When BeCN2 (I-4m2) (under biaxial strain of +1.5% in the (001) plane) is calculated with DD-r²SCANH, the theoretical band gap is 6.32 eV.
We ran DFT-HSE06 on TaRhAgCu (F-43m) and found that its formation energy is 0.07 eV/atom.
We ran PET-OMAD-S (machine-learned potential) on WVSi2 (P4mm) and found that its elastic constant C44 is 139.3 GPa, its Poisson's ratio (Hill average) is 0.266, its longitudinal speed of sound in a polycrystal is 6.262 km/s, its transverse speed of sound in a polycrystal is 3.536 km/s and its elastic Debye temperature is 494.2 K.
We ran SevenNet-l3i5 (machine-learned potential) on CuGaSn2O6 (R3) and found that its elastic constant C44 is 31.51 GPa, its Poisson's ratio (Hill average) is 0.342, its longitudinal speed of sound in a polycrystal is 5.452 km/s, its transverse speed of sound in a polycrystal is 2.675 km/s and its elastic Debye temperature is 392.8 K.
When MoP (molybdenum monophosphide) (I41md) is calculated with BEEF-vdW (remark: without LO-TO splitting), the highest zone-center phonon is 426 cm-1. In experiments on MoP (P-6m2), the highest zone-centre phonon is 409 cm⁻¹ (single crystal, Raman at room temperature).
We ran r²SCAN+rVV10 on CsCdZn3As3 (Pmm2) and found that its volume is 24.0 Å³/atom.
We ran DFT-PBEsol on ZrSiSb2 (Amm2) and found that its lowest optical phonon at the zone centre (negative if imaginary) is -98.65 cm⁻¹.
When RbCrS2 (R3m) is calculated with DFT-PBEsol (remark: without LO-TO splitting), the highest zone-center phonon is 314 cm-1.
When Hf3ZrO (Pm-3m) is calculated with DFT-PBEsol, the formation energy is -1.10 eV/atom.
We ran DFT-HSE06 on RbSrCO3F (P-6m2) and found that its theoretical band gap is 5.96 eV.
We ran DFT-r2SCAN on SiC (carborundum) (Imm2) (4 GPa) and found that its lowest optical phonon at the zone centre (negative if imaginary) is 323.6 cm⁻¹.
We ran rVV10 on SnPt3S8 (P-3m1) and found that its formation energy is -0.47 eV/atom.
We ran DFT-HSE06 on half-Heusler TiPtGe (under uniaxial strain of +2% in the [111] direction, other dimensions fixed) and found that its theoretical smallest direct gap is 2.459 eV.
When Sn3Cu2In (P-6m2) is calculated with PET-OMat-S (machine-learned potential) (remark: without LO-TO splitting), the highest zone-center phonon is 167 cm-1.
We ran DD-RSH-CAM on CaIrO3-type magnesium metagermanate (under biaxial strain of +2% in the (010) plane) and found that its theoretical smallest direct gap is 6.005 eV. Experimentally, unstrained MgGeO3 (Pbca) has an optical gap of 5.68 eV (polycrystal, 295 K, diffuse reflectance).
We ran DFT-r2SCAN on ZrTiCo2Cu2In2 (P-4m2) (under biaxial strain of +1.6% in the (110) plane) and found that its volume is 15.2 Å³/atom.
We ran HSE06+D3(BJ) on Te4Sb3AsBr4 (Cm) and found that its theoretical band gap is 1.02 eV.
When HfTiNiW3 (R3m) is calculated with DFT-PBEsol, the volume is 16.2 Å³/atom.
When SrRu2S4O2 (C2) (under biaxial strain of +2% in the (001) plane) is calculated with DFT-PBEsol, the volume is 18.2 Å³/atom.
When Pt6SnPb5 (R32) (-2.25% equibiaxial strain in (0001), other strain components zero) is calculated with PET-MAD-S 1.6 (machine-learned potential), the lowest optical phonon at the zone centre (negative if imaginary) is 56.10 cm⁻¹.
We ran DFT-PBEsol on Sc2SbAsO6 (R3m) (under biaxial strain of -0.8% in the (10-10) plane) and found that its energy relative to the unstrained cell is 0.726 meV/atom and its mean in-plane stress, positive in tension is -1.009 GPa.
When FrAgCu2Se2 (C2/m) is calculated with DFT-PBEsol, the lowest optical phonon at the zone centre (negative if imaginary) is 44.39 cm⁻¹, the mean electronic relative permittivity is 5.545 and the long-wavelength refractive index (mean over directions) is 2.355.
We ran SevenNet-l3i5 (machine-learned potential) on HfZrInGa (P4mm) (remark: doubtful: it relaxed to a cell whose proportions differ from the given one's by over 8%) and found that its elastic constant C44 is 29.08 GPa, its Poisson's ratio (Hill average) is 0.398, its longitudinal speed of sound in a polycrystal is 3.604 km/s, its transverse speed of sound in a polycrystal is 1.487 km/s and its elastic Debye temperature is 183.9 K.
We ran DFT-PBEsol on NbZr2CN2 (I4mm) (using the HfZr2CN2 cell parameters) and found that its resistivity times mean free path, ρλ (along c) is 22.61 10⁻¹⁶ Ω m².
We ran DFT-r2SCAN on In4N3As (P3m1) (-1.2% uniaxial strain parallel to [0001]) and found that its lattice constant a is 3.702 Å, its lattice constant c is 12.24 Å, its density is 6.586 g/cm³, its mean distance to the nearest neighbour is 2.216 Å and its mean transverse strain is 0.341 %.
We ran DFT-r2SCAN on Sr2TeF2 (I4/mmm) and found that its lattice constant a is 4.165 Å, its lattice constant c is 13.20 Å, its density is 4.945 g/cm³ and its mean distance to the nearest neighbour is 2.697 Å.
We ran DFT-PBEsol on Pd4Au (C2/m) (remark: doubtful: it relaxed to a cell whose proportions differ from the given one's by over 8%) and found that its bulk modulus is 198 GPa.
When ordered Mg0.8Cd0.2O (I4/m) (using the Mg4ZnO5 cell parameters) is calculated with DD-RSH-CAM, the theoretical smallest direct gap is 7.214 eV.
We ran vdW-DF-C09 on SnCdSe2 (P-4m2) and found that its formation energy is -0.33 eV/atom.
We ran LAK on Sc3YO6 (P3m1) and found that its theoretical smallest direct gap is 4.640 eV.
We ran HSE06+D3 on IBrCl2 (P-1) (4 GPa) and found that its lattice constant a is 5.170 Å, its lattice constant b is 5.450 Å, its lattice constant c is 8.177 Å, its density is 4.320 g/cm³, its mean distance to the nearest neighbour is 2.448 Å and its shortest distance from Br to its first shell of neighbours is 2.462 Å.
We ran DFT-r2SCAN on K2MgCdSb2 (P-4m2) (remark: doubtful) and found that its hole mass (harmonic mean over directions) is 0.294 m_e.